DFT results

[hybrid DFT (HSE06)] cubic LaScZn2 [#225] (remark: doubtful: the average over energy may be far from the value at the Fermi level itself, and can even change the other way): near-Fermi-level density of states (DOS, window half-width ≈ 0.2 eV) = 0.877 states/eV per atom
[PET-OMat-S (machine-learned potential)] ScAgZn2 [Fm-3m]: mean atomic volume = 16.9 Å³/atom
[SevenNet-l3i5 (machine-learned potential)] hexagonal Ti4GaC2Se [#187]: C44 = 74.35 GPa, Poisson's ratio (Hill) = 0.272, polycrystalline longitudinal sound velocity = 6.602 km/s, transverse sound velocity vt of the polycrystalline aggregate = 3.693 km/s, Debye temperature ΘD from the average sound velocity = 511.8 K
[LAK] orthorhombic InGa2Sb3 [#36]: calculated E_gap = 0.37 eV
[DFT (r2SCAN)] tetragonal FrRb2TaO4 [#121]: calculated E_gap = 3.93 eV
[DFT (r2SCAN)] orthorhombic Mg2RuZn [#44]: near-Fermi-level density of states (DOS, window half-width ≈ 0.2 eV) = 0.464 states/eV per atom, ⟨vF⟩ = 4.836 10⁵ m/s, direction-averaged Drude plasma frequency = 4.604 eV, direction-averaged ρλ = 12.59 10⁻¹⁶ Ω m²
[TPSS] cubic W3Ru [#223], in the unit cell of Ta3Ru: calculated E_gap = 0.00 eV
[r2SCAN+D3(BJ)] SrTl2O2 [R-3m], on the lattice of CaTl2O2: average nearest-neighbour interatomic distance = 2.498 Å, Sr-site bond length averaged over the 6 nearest neighbours = 2.474 Å
[DFT-LDA] orthorhombic W2Nb [#63], ε_biax = -2.4% in the (100) plane: near-Fermi-level density of states (DOS, window half-width ≈ 0.2 eV) = 0.415 states/eV per atom, ΔE vs. the undeformed cell = 31.66 meV per atom, avg. in-plane stress (+ = tension) = -13.42 GPa
[PBEsol+SOC] hexagonal calcium magnesium silicide [#186]: near-Fermi-level density of states (DOS, window half-width ≈ 0.2 eV) = 0.107 states/eV per atom
[DFT (PBEsol)] Ga5Si [P-62m]: B0 = 65 GPa
[PET-OMat-S (machine-learned potential)] Al2CS [P-4m2]: B0 = 112 GPa
[evGW@r2SCAN] tetragonal MgPbC4N4S4 [#82]: calculated E_gap = 4.28 eV
[DFT-LDA] rhombohedral GeSbSe3 [#148]: Hill-averaged shear modulus GH = 18.36 GPa, Young's modulus (Voigt–Reuss–Hill average) = 46.83 GPa, C11 = 84.84 GPa, C12 = 30.34 GPa, C13 = 19.19 GPa, C33 = 36.82 GPa
[hybrid DFT (HSE06)] tetragonal Be2STe [#122], ε_biax = +2.4% in the (001) plane: calculated min. direct gap = 2.750 eV
[optB88-vdW] LaYSe3 [Pnma] (remark: doubtful: it includes the strain energy of another functional's geometry): heat of formation = -2.06 eV/atom
[DFT-LDA] cubic MgIn2ZnF6 [#225]: me* = 0.41 m0
[PET-OMAD-S (machine-learned potential)] LaMo2Si2C [P4/mmm]: C44 = 80.08 GPa, Poisson's ratio (Hill) = 0.262, polycrystalline longitudinal sound velocity = 6.364 km/s, transverse sound velocity vt of the polycrystalline aggregate = 3.614 km/s, Debye temperature ΘD from the average sound velocity = 474.7 K
[hybrid DFT (HSE06)] rhombohedral Ti2GaB6 [#166]: lowest zone-center optical phonon frequency (negative if imaginary) = 142.4 1/cm
[CHGNet 0.3.0 (machine-learned potential)] Rb2VCl3F [Immm], +2.4% uniaxial strain along [001] (remark: not the ground state): mean atomic volume = 27.6 Å³/atom
[hybrid DFT (HSE06)] Ba2SiGeO6 [P21]: calculated E_gap = 5.76 eV
[DFT (PBEsol)] tetragonal ScZrTaO6 [#102], ε_biax = -1.2% in the (001) plane: ΔE vs. the undeformed cell = 3.886 meV per atom, avg. in-plane stress (+ = tension) = -4.351 GPa
[PET-OMAD-S (machine-learned potential)] rock-salt niobium carbide [#225], +2% biaxial strain in (110), no Poisson relaxation: ΔE vs. the undeformed cell = 16.12 meV per atom, avg. in-plane stress (+ = tension) = 11.41 GPa
[WC] SrSnSSe [P4/mmm]: mean atomic volume = 26.7 Å³/atom
[SOGGA] cubic RuPdP [#216]: lowest zone-center optical phonon frequency (negative if imaginary) = 247.6 1/cm
[DFT (PBEsol)] tetragonal MgCd4O5 [#82], ε = -2.25% along [001], all other strain components zero: calculated E_gap = 0.23 eV
[DFT (r2SCAN)] orthorhombic InGaP2 [#26] (remark: without LO-TO splitting): ω_max(Γ) = 369 1/cm [experiment: InGaP2 (alloy, F-43m): highest zone-centre phonon = 372 cm⁻¹ (infrared transmission)]
[MS0] hexagonal AuAg5 [#189] (remark: doubtful: it includes the strain energy of another functional's geometry): heat of formation = -0.02 eV/atom
[DFT (PBEsol)] tetragonal Ru2Cu [#139] (remark: doubtful): dimensionless electron–phonon coupling λel-ph = 0.279
[Stillinger-Weber (force field)] trigonal Zn2STe [#156]: mean atomic volume = 24.3 Å³/atom
[DD-RSH-CAM] trigonal SrCoO6Br [#149], +1% uniaxial strain parallel to [0001]: calculated min. direct gap = 4.919 eV
[DFT (r2SCAN)] tetragonal W2Co [#140] (remark: without LO-TO splitting): ω_max(Γ) = 357 1/cm